Computed values

[r2SCAN meta-GGA] Na2PdNiO4 [P2/m], spins up-up-down: maximum spin magnetic moment on a single atom = 1.621 Bohr magnetons, magnetic energy difference E − E(FM start) = 1.893 meV per Ni atom
[HSE06 hybrid DFT] Cs₂RhF₆ [P3̄m1]: maximum spin magnetic moment on a single atom = 0.695 Bohr magnetons
[HLE17] V2AgO6 [P-1], at 8 GPa: maximum spin magnetic moment on a single atom = 0.053 Bohr magnetons
[DFT-LDA] CrB₂ (chromium diboride) [Cmmm], parallel spins: maximum spin magnetic moment on a single atom = 0.583 Bohr magnetons [expt.: CrB2 (hexagonal C32 (AlB2-type), P6/mmm): ordered moment = 0.5 μB (single crystal, for Cr, neutron scattering)]
[mBEEF] FePbTeO6 [P-31c]: maximum spin magnetic moment on a single atom = 1.702 Bohr magnetons
[r2SCAN meta-GGA] Ba₃CaRh₂O₈ [P3̄m1]: maximum spin magnetic moment on a single atom = 0.556 Bohr magnetons
[DFT (PBEsol)] WMn4Al [F-43m] (remark: doubtful): maximum spin magnetic moment on a single atom = 0.311 Bohr magnetons
[DFT-LDA] Li₂InNiF₈ [Cmmm]: maximum spin magnetic moment on a single atom = 0.777 Bohr magnetons
[r2SCAN meta-GGA] Cs₂UI₆ [P3̄m1]: maximum spin magnetic moment on a single atom = 2.218 Bohr magnetons
[r2SCAN meta-GGA] In₂MnZnF₆ [Fm3̄m], uniaxial strain ∥ [110]: -3%, transverse dimensions constant: maximum spin magnetic moment on a single atom = 4.401 Bohr magnetons, orbital moment of the most magnetic element = 0.002 Bohr magnetons, ΔE vs. the undeformed cell = 4.854 meV per atom, stress along the uniaxial loading direction (positive for tension) = -3.712 GPa
[revTPSS] SrCu₃Ge₄O₁₂ [Im3̄]: maximum spin magnetic moment on a single atom = 0.630 Bohr magnetons
[PBEsol0] Sr₂MnWO₆ [P2₁/c], under biaxial strain of +0.8% in the (100) plane (remark: not the ground state): maximum spin magnetic moment on a single atom = 4.409 Bohr magnetons [expt.: unstrained Sr2MnWO6 (P21/c): ordered moment = 4.54 μB (for Mn, 2.4 K, neutron powder diffraction)]